[evGW0@PBEsol] 4H-stannic sulfide: computed maximum bandgap in the neighbourhood of the Fermi energy = 2.114 eV, computed energy of the lowest unoccupied state relative to the highest occupied state = 2.114 eV; vs experiment: band gap = 2.22 eV (4-layer polytype, optical absorption)
[DFT-LDA] SiSe2 [P21/c], Pd substituting for Si (site 2 of 2), 1 in 8: computed maximum bandgap in the neighbourhood of the Fermi energy = 0.320 eV, computed energy of the lowest unoccupied state relative to the highest occupied state = 0.000 eV; vs experiment: undoped SiSe2 (phase not stated): band gap = 2.4 eV
[DD-r2SCANH] B4 magnesium selenide, cobalt substitutional on magnesium (Co_Mg), 1/24 substitution: computed maximum bandgap in the neighbourhood of the Fermi energy = 4.520 eV, computed energy of the lowest unoccupied state relative to the highest occupied state = 4.520 eV, net magnetic moment of the simulation cell (spin only) = 3 μB, max. atomic spin moment ms = 2.673 μB; vs experiment: undoped MgSe (zinc blende, F-43m): band gap = 4.05 eV (300 K)
[HISS] alpha-zinc orthosilicate: computed maximum bandgap in the neighbourhood of the Fermi energy = 5.859 eV, computed energy of the lowest unoccupied state relative to the highest occupied state = 5.859 eV; vs experiment: band gap = 5.4 eV (willemite)
[DFT (PBEsol)] CsNaHgS₂ [No. 67], lithium substitutional on mercury (Li_Hg), 1/6 substitution (remark: doubtful: the moment doesn't fit the electron count, so bands are partly filled on this k-mesh): computed maximum bandgap in the neighbourhood of the Fermi energy = 2.354 eV, computed energy of the lowest unoccupied state relative to the highest occupied state = 0.000 eV
[HISS] KGaPH [No. 156], arsenic substitutional on phosphorus (As_P), doped with 16.7% arsenic (remark: doubtful: differences from other cells or methods may come from unequal k-meshes, smearings or other settings): computed maximum bandgap in the neighbourhood of the Fermi energy = 2.993 eV, computed energy of the lowest unoccupied state relative to the highest occupied state = 2.993 eV
[PBEsol+D3(BJ)] ordered Sn₀.₂Si₀.₈C [No. 156], boron substitutional on silicon (B_Si) (site 1 of 4), 1/16 substitution: computed maximum bandgap in the neighbourhood of the Fermi energy = 1.076 eV, computed energy of the lowest unoccupied state relative to the highest occupied state = 0.000 eV
[mBEEF] ordered Hf₀.₈Zr₀.₂S₁.₈Se₀.₂ [No. 156], neutral sulfur self-interstitial (Sᵢ), 45-atom supercell: computed maximum bandgap in the neighbourhood of the Fermi energy = 0.878 eV, computed energy of the lowest unoccupied state relative to the highest occupied state = 0.878 eV
[B3PW91] Ti₃SiO₈ [No. 8], vanadium substitutional on titanium (5-fold site), 1/9 substitution: computed maximum bandgap in the neighbourhood of the Fermi energy = 3.323 eV, computed energy of the lowest unoccupied state relative to the highest occupied state = 3.323 eV, net magnetic moment of the simulation cell (spin only) = 1 μB, max. atomic spin moment ms = 0.961 μB
[HSE06 hybrid DFT] BaGeOsO₆ [No. 149] (remark: doubtful): computed maximum bandgap in the neighbourhood of the Fermi energy = 1.430 eV
[HISS+SOC] inverse perovskite rubidium auride oxide, silver substitutional on gold (Ag_Au), 1/7 substitution: computed maximum bandgap in the neighbourhood of the Fermi energy = 1.393 eV, computed energy of the lowest unoccupied state relative to the highest occupied state = 1.393 eV
[DFT (PBEsol)] Sr₃Ti₂SnO₉ [No. 164], neutral tin-on-titanium antisite (Sn_Ti), 30-atom supercell: computed maximum bandgap in the neighbourhood of the Fermi energy = 2.665 eV, computed energy of the lowest unoccupied state relative to the highest occupied state = 2.665 eV
[HSE06 hybrid DFT] GeAs₂Te₄ [No. 166], bromine substitutional on tellurium (Br_Te) (6-fold site), 1/16 substitution: computed maximum bandgap in the neighbourhood of the Fermi energy = 0.558 eV, computed energy of the lowest unoccupied state relative to the highest occupied state = 0.000 eV
[HSE06 hybrid DFT] VSe (vanadium(II) selenide) [No. 63], tantalum substitutional on vanadium (Ta_V), 1/16 substitution: computed maximum bandgap in the neighbourhood of the Fermi energy = 1.404 eV, computed energy of the lowest unoccupied state relative to the highest occupied state = 1.404 eV, net magnetic moment of the simulation cell (spin only) = 0.000 μB, max. atomic spin moment ms = 2.616 μB
[GW (G₀W₀@HSE06)] LiAg₂SbSe₄ [No. 82], gold substitutional on silver (Au_Ag) (site 2 of 2), 1/8 substitution (remark: doubtful): computed maximum bandgap in the neighbourhood of the Fermi energy = 1.058 eV
[HSE06 hybrid DFT] Fr₂ThAt₆ [No. 225], chlorine substitutional on astatine (Cl_At), 1/24 substitution: computed maximum bandgap in the neighbourhood of the Fermi energy = 3.546 eV, computed energy of the lowest unoccupied state relative to the highest occupied state = 3.546 eV
[r2SCAN meta-GGA] CuCdGaS3 [Cm], O substituting for S (next to 2 Cd, 1 Cu and 1 Ga), 1 in 18: computed maximum bandgap in the neighbourhood of the Fermi energy = 0.499 eV, computed energy of the lowest unoccupied state relative to the highest occupied state = 0.499 eV
[r2SCAN meta-GGA] Ba₂LaRuO₆ [No. 2], scandium substitutional on barium (Sc_Ba), 1/6 substitution (remark: not the ground state): computed maximum bandgap in the neighbourhood of the Fermi energy = 0.844 eV, computed energy of the lowest unoccupied state relative to the highest occupied state = 0.000 eV
[HSE06 hybrid DFT] ordered TiPtGe₀.₅Si₀.₅ [No. 160], neutral platinum-on-silicon antisite (Pt_Si) (site 1 of 2), 48-atom supercell: computed maximum bandgap in the neighbourhood of the Fermi energy = 0.862 eV, computed energy of the lowest unoccupied state relative to the highest occupied state = 0.000 eV
[DD-r2SCANH] ordered Mg₀.₅Cd₀.₅S₀.₅Se₀.₅ [No. 156]: computed maximum bandgap in the neighbourhood of the Fermi energy = 2.949 eV, computed energy of the lowest unoccupied state relative to the highest occupied state = 2.949 eV
[DD-r2SCANH] CaCrF₅ [No. 12], nickel substitutional on chromium (Ni_Cr) (site 1 of 2), 1/4 substitution (remark: doubtful): computed maximum bandgap in the neighbourhood of the Fermi energy = 4.747 eV
[HISS] ordered In₀.₂Al₀.₈P₀.₈As₀.₂ [No. 44]: computed maximum bandgap in the neighbourhood of the Fermi energy = 2.201 eV, computed energy of the lowest unoccupied state relative to the highest occupied state = 2.201 eV
[GW (G₀W₀@r2SCAN)] wolframite-type MgMoO4 [P2/c], Pb substituting for Mo, 1 in 4: computed maximum bandgap in the neighbourhood of the Fermi energy = 2.061 eV, computed energy of the lowest unoccupied state relative to the highest occupied state = 1.450 eV; vs experiment: undoped MgMoO4 (C2/m): band gap = 4.97 eV (single crystal, optical absorption edge)
[PBE0-1/3] MgZn₅SeTe₅ [No. 156], neutral magnesium self-interstitial (Mgᵢ), 36-atom supercell: computed maximum bandgap in the neighbourhood of the Fermi energy = 2.318 eV, computed energy of the lowest unoccupied state relative to the highest occupied state = 2.318 eV
[TASK] In₆GaP₇ [No. 44], neutral copper interstitial (Cuᵢ), 28-atom supercell: computed maximum bandgap in the neighbourhood of the Fermi energy = 1.329 eV, computed energy of the lowest unoccupied state relative to the highest occupied state = 0.000 eV
[r2SCAN meta-GGA] BiCrF₆ [No. 148], neutral chromium-site vacancy (V_Cr), 32-atom supercell: computed maximum bandgap in the neighbourhood of the Fermi energy = 2.614 eV, computed energy of the lowest unoccupied state relative to the highest occupied state = 0.099 eV
[HSE06 hybrid DFT] MgZn₆O₇ [No. 44]: computed maximum bandgap in the neighbourhood of the Fermi energy = 2.675 eV, computed energy of the lowest unoccupied state relative to the highest occupied state = 2.675 eV
[HLE16] KSrNb₂O₆F [No. 71]: computed maximum bandgap in the neighbourhood of the Fermi energy = 1.902 eV, computed energy of the lowest unoccupied state relative to the highest occupied state = 1.902 eV
[HSE06 hybrid DFT] In6P2As3Sb [Pmm2]: computed maximum bandgap in the neighbourhood of the Fermi energy = 0.248 eV, computed energy of the lowest unoccupied state relative to the highest occupied state = 0.248 eV
[DD-r2SCANH] chalcopyrite magnesium silicon arsenide, cobalt substitutional on silicon (Co_Si), 1/10 substitution: computed maximum bandgap in the neighbourhood of the Fermi energy = 1.053 eV, computed energy of the lowest unoccupied state relative to the highest occupied state = 0.000 eV, net magnetic moment of the simulation cell (spin only) = 1 μB, max. atomic spin moment ms = 1.909 μB; vs experiment: undoped MgSiAs2 (I-42d): band gap = 1.83 eV
[HISS+SOC] CaPdBN [No. 129], strontium substitutional on calcium (Sr_Ca), 1/16 substitution: computed maximum bandgap in the neighbourhood of the Fermi energy = 0.363 eV, computed energy of the lowest unoccupied state relative to the highest occupied state = 0.363 eV
[GW (G₀W₀@r2SCAN)] Cd3ZnSSe3 [P3m1], Te substituting for Se (site 2 of 3), 1 in 12: computed maximum bandgap in the neighbourhood of the Fermi energy = 1.446 eV, computed energy of the lowest unoccupied state relative to the highest occupied state = 1.446 eV